Computed values

CoAuSn4, (10-10) film, about 8 Å thick ({211} on the underlying cubic axes), with Bi for the outermost Sn
functional: LDA
remark: doubtful: a label or description may not fit the structure that was computed
work function: 4.33 eV

tetragonal tungstic oxide [No. 130], Fe substituting for W, sublattice concentration 1/8
functional: PBEsol
remark: doubtful: the cell isn't fully relaxed
substitution energy: 7.41 eV

WC-type vanadium monocarbide
functional: PET-OMat-S (machine-learned potential)
volume: 9.2 Å³/atom
measured: VC (Fm-3m): volume = 9.14 Å³/atom (diffraction)

A15 Ti<sub>3</sub>Ir [No. 223]
functional: PBEsol
density of states within about 0.4 eV of the Fermi level: 1.295 states/eV per atom

GaAl<sub>3</sub>PAs<sub>3</sub> [No. 156], neutral interstitial Cu atom, 32 atoms per supercell, pure elements as reference
functional: PBEsol+D3
remark: doubtful: it includes the strain energy of another functional's geometry
defect formation energy: 1.62 eV

TiFe<sub>4</sub>Au [No. 216], neutral Ti-site vacancy, 24 atoms per supercell
functional: r²SCAN
remark: doubtful
density of states within about 0.4 eV of the Fermi level: 0.584 states/eV per atom
spin polarisation near the Fermi level: -60.80 %
net spin moment of the cell: 38.16 μB
largest spin moment on one atom: 2.764 μB

Nb<sub>6</sub>WPt [No. 139]
functional: PBEsol
bulk modulus: 215 GPa

Rb2NiS2 [Immm], As substituting for S, 6.25% As
functional: PBEsol
net spin moment of the cell: 1 μB
largest spin moment on one atom: 0.248 μB